Simulation summary

a (10-10)-oriented epsilon-NiIn surface (no spin) was studied in DFT (r2SCAN), where its surface energy equals 1.33 J/m2.
Within DFT (PBEsol), tetragonal HoCoGa3Ge [No. 107] is found to have a cell volume per atom of 16.7 Å³/atom.
Within DFT (r2SCAN), hexagonal Ti24Ga8C16O [No. 187] (no spin) is found to have a cell volume per atom of 12.3 Å³/atom.
monoclinic Cd24Zn7TiO32 [No. 8] was studied in DFT (r2SCAN), where its theoretical bandgap energy equals 0.00 eV.
orthorhombic Co2Ir [No. 63] was studied in DFT (r2SCAN), where its magnetization M equals 1.50 μB/atom.
a (10-10)-oriented hexagonal BaPd3Tl2 surface [No. 183] was studied in DFT (r2SCAN), where its surface energy equals 0.87 J/m2.
Within RPBE, a (130)-oriented orthorhombic YPdAg surface [No. 63] (remark: on (130), next to Y) is found to have a RPBE energy barrier for dissociative chemisorption of H2(g) of 0.15 eV and a DFT-RPBE transition state energy for dissociative chemisorption of H2 of 0.15 eV.
Mg on Al's site in In2AlN3 [Cmc21] was studied in the study of a defect (r2SCAN, against HSE06's band edges, with one trapped carrier's self-interaction removed), where its mid-gap defect formation energy in the most favourable chemical-potential limit equals 1.48 eV.
orthorhombic Mn3Co3Ga2 [No. 47] was studied in DFT (r2SCAN) (remark: the magnetic order is undecided), where its magnetization M equals 1.90 μB/atom.
The (0001) surface of BaAl2O4 [P6322] was studied in HSE06, as a correction to r2SCAN+rVV10 (remark: from the mean of two faces 1.0 eV apart; about 0.4 eV more on a face of like energy), where its IP_HSE06 equals 6.60 eV and its HSE06 electron affinity equals 0.97 eV.
Na2Co(CO3)2 [R-3] was studied in r2SCAN+rVV10, where its magnetization M equals 0.00 μB/atom.
Within DFT (r2SCAN), triclinic CrGe15Te8Se8 [No. 1] is found to have a magnetization M of 0.12 μB/atom.
Within r2SCAN+rVV10, tetragonal Ti5Te4 [No. 87] (no spin) is found to have a cell volume per atom of 21.3 Å³/atom. As measured, Ti5Te4 (I4/m) has a volume of 21.65 Å³/atom (diffraction).
Within DFT (r2SCAN), Hf5BN4 [I4/m] is found to have a heat of formation of -1.72 eV atom⁻¹.
Within hybrid DFT (HSE06), monoclinic CCPS [No. 5] is found to have a theoretical bandgap energy of 1.87 eV.
Within hybrid DFT (HSE06), the neutral oxygen vacancy (V_O) in tetragonal PZT 75/25 [No. 107] (O-rich) is found to have a ΔE_f of 4.65 eV.